Simulation summary

Within r2SCAN meta-GGA, Cu3SbSe4 [Pmm2] is found to have a volume of 23 Å³ per atom. Experimentally, Cu3SbSe4 (I-42m) has a volume of 22.59 Å³/atom (diffraction). Within DFT (PBEsol), cubic SiGeC4N8 [P-43m] is found to have a volume of 22 Å³ per atom. VMn2Ga [Fm-3m] was studied in r2SCAN meta-GGA (remark: doubtful), where its volume equals 14 Å³ per atom. Measurements on VMn2Ga (Fm-3m) find a volume of 14.15 Å³/atom (diffraction). Within MACE-MPA-0 (machine-learned potential), monoclinic Ga2Al3SbP4 [Cm] is found to have a volume of 22 Å³ per atom. Within r2SCAN meta-GGA, hexagonal Hf3Co2Zn3 intermetallic [P-62m] is found to have a volume of 16 Å³ per atom. Within r2SCAN meta-GGA, orthorhombic Zr4Zn6AlSn5 intermetallic [Fmmm] is found to have a volume of 19 Å³ per atom. Within r2SCAN meta-GGA, Ti3Mo3Ge2Si [P-62m] is found to have a volume of 15 Å³ per atom. Within r2SCAN meta-GGA, rhombohedral TaRuCu3Pt intermetallic [R3m] is found to have a volume of 13 Å³ per atom. monoclinic strontium platinum iodide Sr2PtI [P2_1/m] was studied in DFT (PBEsol), where its volume equals 31 Å³ per atom. monoclinic WO2Cl2 (tungsten(VI) dichloride dioxide) [Cc] was studied in r2SCAN+rVV10, where its volume equals 21 Å³ per atom. Within DFT (PBEsol), θ-tantalum nitride [P-6m2] is found to have a volume of 11 Å³ per atom. Experimentally, TaN (P-6m2) has a volume of 10.78 Å³/atom (diffraction). Within PET-OMAD-S (machine-learned potential), monoclinic strontium ruthenium silicide SrRuSi2 [P2_1/m] is found to have a volume of 19 Å³ per atom.